DFT results

Compound	Space group	Case	Functional	Remark	Result	experiment
α-quartz SiO₂	P3₂21	-1% isotropic strain within the (0001) plane	PET-OMAD-S+D3(BJ) (machine-learned potential)	-	energy relative to the unstrained cell 0.635 meV/atom; mean in-plane stress, positive in tension -0.841 GPa	-
Rh2O3(II)-type In₂O₃	-	+0.5% isotropic strain within the (001) plane	DFT-r2SCAN	-	energy relative to the unstrained cell 0.471 meV/atom; mean in-plane stress, positive in tension 1.496 GPa	-
Hf₂CoNi₃Si₄	C222	uniaxial strain ∥ [100]: -3%	MACE-MPA-0 (machine-learned potential)	-	energy relative to the unstrained cell 8.778 meV/atom; uniaxial stress, positive in tension -7.171 GPa	-
Ag₃CuSn₂	Immm	-	DFT-r2SCAN	-	density of states within about 0.2 eV of the Fermi level 0.315 states/eV per atom	-
1T-VS₂	-	cell parameters taken from CrS₂	rVV10	-	mean distance to the nearest neighbour 2.393 Å; mean distance from the V site to its 6 nearest neighbours 2.393 Å	-
Cu2In2SnSb	P-4m2	-	DFT-PBEsol	-	density 7.715 g/cm³; mean distance to the nearest neighbour 2.751 Å; lattice constant a 4.508 Å; lattice constant c 6.325 Å; mean distance from the Cu site to its 8 nearest neighbours 2.753 Å	-
Pb₂SnO₃	P2₁/m	uniaxial strain ∥ [100]: -1.2%	rev-vdW-DF2	-	mean electron effective mass 0.31 m_e	-
Al3Ta3N8	P-6	-	DFT-PBE	doubtful	hole mass (harmonic mean over directions) 1.460 m_e	-
AgO	P4₂/mmc	-1.6% isotropic strain within the (001) plane	PET-OMAD-S (machine-learned potential)	without LO-TO splitting	highest zone-center phonon frequency 494 cm-1	-
GeSi5	Pmma	at 3 GPa	DFT-PBE	-	longest distance from Ge to its first shell of neighbours 2.397 Å; change in volume -3.257 %	-
CoPt₂NiAl₄	Pm	-	DFT-r2SCAN	-	volume 13 Å³/atom	-
TaWAs₂	Pmm2	-	optB88-vdW	-	density of states within about 0.2 eV of the Fermi level 0.438 states/eV per atom; mean Fermi velocity 4.068 10⁵ m/s	-
cubic SrTiO₃	Pm3̄m	P = 4 GPa	revPBE	doubtful	hole mass (harmonic mean over directions) 1.194 m_e	-
CuAu-ordered InGaSb₂	P4̄m2	+1% isotropic strain within the (001) plane	PBE+D3(BJ)	-	volume 32 Å³/atom	-
SnSi₃	P4̄m2	sheared by +1.2% between the [001] and [100] axes	GFN1-xTB (tight binding)	-	energy relative to the unstrained cell 0.420 meV/atom; shear stress 0.464 GPa	-
KCu₃MnS₄	P4̄3m	-	MACE-MPA-0 (machine-learned potential)	-	volume 21 Å³/atom	-
LaTaO₄	P2/c	uniaxial strain ∥ [001]: +0.5%	PET-OMat-S (machine-learned potential)	-	volume 14 Å³/atom	unstrained LaTaO4 (Cmc21): volume = 13.72 Å³/atom (diffraction)
ScInGaAlO₆	R3	-	DFT-PBE	-	lattice constant a 5.217 Å; lattice constant c 13.75 Å; density 5.420 g/cm³; mean distance to the nearest neighbour 1.965 Å; shortest distance from Sc to its first shell of neighbours 2.083 Å; longest distance from Sc to its first shell of neighbours 2.187 Å	-
B2 PtAl	-	+1.5% isotropic strain within the (001) plane	DFT (LDA)	-	density of states within about 0.2 eV of the Fermi level 0.343 states/eV per atom; energy relative to the unstrained cell 1.304 meV/atom; mean in-plane stress, positive in tension 0.155 GPa	-
Pb₂ZrGeO₆	Amm2	-	DFT-PBEsol	-	hole mass (harmonic mean over directions) 0.524 m_e	-
Ti₄CrC₅	R3̄m	-0.5% isotropic strain within the (0001) plane	DFT-PBE	-	net magnetic moment 0.0 μB/atom	-
TiMoAlC	P-3m1	-	DFT-PBEsol	-	lattice constant a 3.021 Å; lattice constant c 13.45 Å; density 5.714 g/cm³; mean distance to the nearest neighbour 2.261 Å; shortest distance from Ti to its first shell of neighbours 2.087 Å; longest distance from Ti to its first shell of neighbours 2.087 Å	-
CuH	P63mc	-	DFT (LDA)	-	lowest optical phonon at the zone centre (negative if imaginary) 94.47 cm⁻¹	-
ZnO	P63/mmc	-	GW (G₀W₀@PBE)	-	calculated smallest direct gap 1.757 eV	ZnO (wurtzite, P63mc): band gap = 3.2 eV